Calculated properties

| Formula | Symmetry | System | Theory | Result | experimental value |
|---|---|---|---|---|---|
| BaNiRhGe₂ | I4̄m2 | - | TPSS | E_f -0.6 eV atom⁻¹ | - |
| Ti3Al3Si2C4 | P-3m1 | - | HSE06 | bulk modulus B 171 GPa | - |
| LiNbIrTl | F4̄3m | - | PBEsol+DMFT | calculated bandgap energy 0.7 eV | - |
| B₄P₂AsSb | Pmm2 | at 5 GPa | PET-OMAD-S (machine-learned potential) | volume 13 Å3/atom | - |
| Bi₃SbP₄S₄ | P1 | - | rVV10 | calculated bandgap energy 0.4 eV | - |
| MgHgZn₂Te₄ | P3m1 | -2% biaxial strain in the (0001) plane | PBEsol | volume 30 Å3/atom | - |
| NaLi₂Bi | R3m | - | PBEsol | ρ_calc 3.986 g/cm3; average nearest-neighbour interatomic distance 2.845 Å; cell length a 4.804 Å; unit-cell parameter c 15.38 Å; ⟨dNN⟩ (Bi site, 10-fold coordination) 3.051 Å | - |
| rock-salt scandium(III) nitride | Fm3̄m | - | HISS | calculated bandgap energy 1.5 eV | band gap 0.9 eV |
| BaMgBiF | P4/nmm | -1% biaxial strain in the (001) plane | PBE0 | calculated bandgap energy 2.2 eV | unstrained BaMgBiF (LaOAgS-type (1111) tetragonal, P4/nmm): band gap 0.9 eV (powder, diffuse reflectance) |
| MgTiIrPt | I4̄m2 | - | PBEsol | DOS within ~0.2 eV of EF 0.295 states/eV per atom; Fermi-surface average of vF 6.292 10⁵ m/s; Hill-averaged shear modulus GH 92.77 GPa; Young's modulus (Voigt–Reuss–Hill average) 240.6 GPa; elastic stiffness coefficient c11 284.0 GPa; elastic stiffness coefficient c12 153.1 GPa | - |
| MgAl2Se4 | Fd-3m | - | PBEsol | orientationally averaged effective hole mass (harmonic average) 0.617 m_e; Hill-averaged shear modulus GH 27.51 GPa; Young's modulus (Voigt–Reuss–Hill average) 72.64 GPa; elastic stiffness coefficient c11 85.66 GPa; elastic stiffness coefficient c12 58.39 GPa | - |
| ScAlCO | P63mc | -1.6% uniaxial strain along [1-100] | HSE06 | calculated direct gap Eg,dir 3.407 eV | - |